First-principles data

When ScAlSb2S6 (space group R3m) is calculated with PET-OMAD-S+D3(BJ) (machine-learned potential), the atomic volume is 20 A^3/atom.

We ran LDA on LiNbO3-type MgSnO3 and found that its atomic volume is 11 A^3/atom.

We ran GFN1-xTB (tight binding) on SnSi2 (space group I-4m2, No. 119) and found that its atomic volume is 25 A^3/atom.

When Li2Na2HfTe4 (space group C222, No. 21) is calculated with HISS, the atomic volume is 54 A^3/atom.

When BaPdAgGa (space group R3m, No. 160) is calculated with HISS+SOC, the atomic volume is 25 A^3/atom.

We ran rMS-RPBEl on TaPd (space group P4/mmm, No. 123) and found that its atomic volume is 16 A^3/atom.

We ran HSE06 on WSnO4 (space group Cmmm, No. 65) and found that its atomic volume is 12 A^3/atom. In experiments on WSnO4 (Pnna), the volume is 13.65 Å³/atom (diffraction).

We ran r²SCAN+SOC on AgGa4AlSe8 (space group P-42m, No. 111) and found that its atomic volume is 25 A^3/atom.

We ran PBEsol on Sc2Y (space group I4/mmm, No. 139) and found that its atomic volume is 26 A^3/atom.

We ran PET-OMat-S (machine-learned potential) on vacancy-ordered double perovskite Cs2ZrBr6 and found that its atomic volume is 40 A^3/atom.

We ran rigid-ion Morse (force field) on rutile-type ZrO2 (space group P4_2/mnm, No. 136) (ε_biax = +1% in the (001) plane) and found that its atomic volume is 13 A^3/atom. Experiment gives unstrained ZrO2 (P21/c) a volume of 11.88 Å³/atom (diffraction).

We ran HSE06 on MgSe2 (space group R-3m, No. 166) and found that its atomic volume is 25 A^3/atom.

When Ir2As2TeSe (space group P21) is calculated with rev-vdW-DF2, the atomic volume is 19 A^3/atom.

When CdZn2Te3 (space group Cc, No. 9) (ε_biax = -1.5% in the (001) plane) is calculated with LDA, the atomic volume is 29 A^3/atom.

When wurtzite MgO (space group P63mc) is calculated with PBEsol, the atomic volume is 12 A^3/atom. When MgO (Fm-3m) is measured, the volume is 9.34 Å³/atom (diffraction).

We ran r²SCAN+D4 on InS (space group R3m) (-3.6% biaxial strain in the (0001) plane) and found that its atomic volume is 25 A^3/atom. Experimentally, unstrained InS (Pnnm) has a volume of 23.29 Å³/atom (diffraction).